Calculated properties

| Crystal | Symmetry | Case | measured | Theory | Remark | Result |
|---|---|---|---|---|---|---|
| AgAsF6 | R-3 | - | - | DFT-HSE06 | - | theoretical minimum vertical gap between the valence and conduction bands 4.49 eV |
| Na2CuBe3P3 | P63mc | - | - | r2SCAN+rVV10 | - | E_form -0.43 eV per atom |
| BaFe2O4 | P-31m | - | BaFe2O4 (gamma, stuffed tridymite, orthorhombic Cmc2_1, Cmc21): ordered moment = 3.74 μB (for Fe, 300 K, neutron powder diffraction) | r2SCAN+U | - | maximum local magnetic moment 3.64 μB; magnetization 0.00 T; min(E_non-FM) − EFM -327 meV per magnetic atom |
| MgNaSb | P6_3mc | - | MgNaSb (P4/nmm): volume = 27.57 Å³/atom (diffraction) | DFT-r2SCAN | - | V/N 25.8 Å³ per atom |
| Cd2O6SrTe | Pc | - | - | r2SCAN+rVV10 | - | V/N 13.0 Å³ per atom |
| AgF6Tl | P-1 | - | - | DFT-r2SCAN | - | crystal density 5.84 g cm⁻³; energy above the lowest-energy combination of other phases 39 meV atom⁻¹; E_coh per atom 2.82 eV per atom |
| K2O3Si | C2/m | - | - | r2SCAN+rVV10 | - | theoretical VBM–CBM gap 3.96 eV |
| LiNbPt2S6 | P3m1 | - | - | r2SCAN+rVV10 | - | V/N 18.1 Å³ per atom |
| Ba2NiO6U | Fm-3m | - | - | r2SCAN+U | - | V/N 14.6 Å³ per atom |
| AsHThTi | P4/nmm | - | - | PBEsol, harmonic | - | lowest non-acoustic phonon frequency at Γ using the PBEsol functional (negative values denote imaginary modes) 64 cm^-1; highest zone-centre vibrational frequency in PBEsol neglecting LO–TO splitting 902 cm^-1; PBEsol-calculated frequency of the lowest-lying cell-doubling phonon (negative for an unstable mode) 37 cm^-1; PBEsol frequency of the most unstable phonon mode (negative, or 0 if no mode is unstable) 0 cm^-1; maximum lattice vibrational frequency at the PBEsol level 910 cm^-1; ⟨ωph⟩ from PBEsol 347 cm^-1 |
| Cu2Lu | P6/mmm | - | - | DFT-PBE | - | net magnetization 0.00 μ_B/atom |
| NbO3Sc | R32 | - | - | DFT-r2SCAN | - | net magnetization 0.00 μ_B/atom |
| F9Sc2V | Cmmm | - | - | r2SCAN+U | - | crystal density 2.52 g cm⁻³; energy above the lowest-energy combination of other phases 16 meV atom⁻¹ |
| Sr2MnGe2O7 | P-421m | - | - | DFT-r2SCAN | - | V/N 15.2 Å³ per atom |
| BMoZn | Cmcm | - | - | DFT-r2SCAN | - | compression modulus 188 GPa |
| ScSn2NbO6 | R3m | - | - | DFT-PBEsol | - | crystal density 5.75 g cm⁻³ |
| N2S5O7 | P1 | no spin | - | r2SCAN+D4 | - | E_form -0.56 eV per atom |
| B2CoV2 | Immm | - | - | DFT-r2SCAN | - | E_form -0.64 eV per atom |
| KMnRhS3 | R-3m | - | - | r2SCAN, by a search for non-collinear orders | - | total magnetization from a noncollinear calculation 0.00 μB per formula unit |
| BLiO2 | C222 | - | - | DFT-r2SCAN | - | net magnetization 0.00 μ_B/atom |
| CrF8Li2Mo | Cmmm | - | - | DFT-PBE | - | V/N 12.0 Å³ per atom |
| Au3Ga4IrLa2 | P-4m2 | - | - | DFT-r2SCAN | - | crystal density 10.98 g cm⁻³; E_coh per atom 4.40 eV per atom; D(EF) 0.48 per eV per atom |
| U2SbN2 | I4/mmm | - | - | DFT-r2SCAN | - | maximum local magnetic moment 1.37 μB; magnetization 0.37 T; absolute DOS spin polarization at EF 98 %; min(E_non-FM) − EFM 29 meV per magnetic atom |
| CoO4V | Cmcm | metal: Li, role: cathode, start: crystal | - | r2SCAN+U+rVV10 | - | gravimetric Li capacity (1.5 V lower cut-off) 462 mAh/g; volume expansion on discharge to 1.5 V vs. Li metal 49 % |
| CI2Lu2 | P-3m1 | - | - | DFT-r2SCAN | - | r2SCAN-calculated ε_inf 7.80 |
| MgCN3H3 | P63/m | - | - | DFT-r2SCAN | - | V/N 7.9 Å³ per atom |
| NdMgZn2 | Fm-3m | - | - | DFT-PBE | 4f moments left out | net magnetization 0.00 μ_B/atom |
| F2NOs | Cc | - | - | DFT-r2SCAN | - | net magnetization 0.00 μ_B/atom |
| AgIrS6Sn2 | C2/m | - | - | r2SCAN+rVV10 | - | crystal density 5.63 g cm⁻³; energy above the lowest-energy combination of other phases -33 meV atom⁻¹; E_coh per atom 4.13 eV per atom |
| GaIrMg2 | F-43m | - | - | DFT-r2SCAN | - | E_form -0.34 eV per atom |
| FeGe2N4 | I-42d | - | - | DFT-r2SCAN | - | E_form 0.13 eV per atom |
| B2SiV2 | P6_3/mmc | - | - | DFT-r2SCAN | - | V/N 10.3 Å³ per atom |